Q: What does DD-RSH-CAM, with the vacuum from r2SCAN+rVV10 give for the (001) surface of RbLiO (P4/nmm)?
A: The ionisation potential of the most stable crystal face calculated with DD-RSH-CAM is 2.18 eV and the EA (DD-RSH-CAM) is -2.69 eV.

Q: What does DD-RSH-CAM, with the vacuum from r2SCAN+rVV10 give for the SnI₂(0001) surface (P3̄m1)?
A: The ionisation potential of the most stable crystal face calculated with DD-RSH-CAM is 5.90 eV and the EA (DD-RSH-CAM) is 3.46 eV.
In experiments on SnI2 (C2/m), the ionisation energy is 5.64 eV (film, UPS).

Task: estimate the DD-RSH-CAM, with the vacuum from r2SCAN+rVV10 result for the Li₄B₃N₃Te₂(0001) surface (P321).
Answer: ionisation potential of the most stable crystal face calculated with DD-RSH-CAM 4.75 eV and EA (DD-RSH-CAM) 0.55 eV

Q: What does DD-RSH-CAM, with the vacuum from r2SCAN+rVV10 give for the SnGeO₃(0001) surface (R3̄)?
A: The ionisation potential of the most stable crystal face calculated with DD-RSH-CAM is 5.61 eV and the EA (DD-RSH-CAM) is 1.94 eV.